Formula; Symmetry; System; Theory; Remark; Magnetic moment [μ_B/atom]; measured
RuZrSr2O6; I4/m; -; vdW-DF; -; 0.20; -
Zr3Mn8Zn; Cm; -; GGA-PBE; -; 0.00; -
K2NiVF7; Imma; -; PBE+U; -; 0.36; -
Nb2MnFe; P4/mmm; -; LDA; -; 0.19; -
PdCo2Fe; P4mm; +1.2% (110) biaxial strain; GGA-PBEsol; -; 1.63; -
CoRh; R-3m; +3% (0001) biaxial strain; WC; -; 1.21; -
Zn2AuMn3; Cmmm; +1.6% [001] uniaxial strain, lateral dimensions fixed; WC; -; 1.64; -
VNiSi; F-43m; on the lattice of TaNiSi; WC; -; 0.31; -
MnGeS2; C2/m; -1% (001) biaxial strain; WC; -; 0.00; -
NiPtCoFe; Pmmm; -; WC; -; 1.40; Fe0.25Co0.25Ni0.25Pt0.25 (alloy, Fm-3m): saturation moment per atom = 1.456 μB (50 K, isothermal magnetization curve)
Pt2FeMn; I-4m2; -; r²SCAN+rVV10; -; 0.15; -
beta-MnO2; P4_2/mnm; sheared by +6.75% between the [100] and [001] axes; GGA-PBEsol; -; 0.00; -
ScYTi2O6; P3m1; -; r²SCAN; -; 0.20; -
Fe2Ba3O5Te; P4/mmm; -; GGA-PBE; -; 0.77; -
VRb2OF5; Cmcm; -; PBE+U; -; 0.00; -
TiMnS2Br2; Pmm2; -; TPSS; -; 0.67; -
MoPtMn2; F-43m; -; GGA-PBE; -; 1.18; -
Nb2FeNaO6; P4/mmm; -; r²SCAN; -; 0.32; -
V2Rb4O5; P2_1/c; -; PBE+U; -; 0.00; -
AlCo2Mo; Fm-3m; -; PW91; -; 0.62; -
VTiHf2N4; P2/m; -; HSEsol; -; 0.04; -
Heusler SnFeRu2; -; -2.4% (001) biaxial strain; LDA; -; 0.94; unstrained SnFeRu2 (Heusler, Fm-3m): saturation moment per atom = 0.825 μB (77 K, in a field of 7 kOe)
VTi3O8; Cmmm; -; GGA-PBEsol; -; 0.08; -
CrAgO2; C2/m; -3% (100) biaxial strain; LAK; -; 0.00; -
Ga6Ni2Co4Y; Immm; -; GGA-PBE; -; 0.00; -
CrNbCSi; R3m; at 1.5 GPa; GGA-PBEsol; -; 0.08; -
V2WTiO8; Pm; on the lattice of Hf2WTiO8; GGA-PBEsol; -; 0.29; -
ScCd3MnO6; R-3c; -; r²SCAN; -; 0.36; -
Fe3Cu3SSe5; P3m1; ε_biax = +3% in the (0001) plane, all other strains zero; rev-vdW-DF2; -; 0.66; -
MnCuNaF6; P4_2nm; -; PBE+U; -; 0.33; -
AgCo4Rh; P-6; +1.5% (10-10) biaxial strain; GGA-PBE; -; 1.31; -
Cr3GeP; P-421m; -; LDA; doubtful; 0.18; -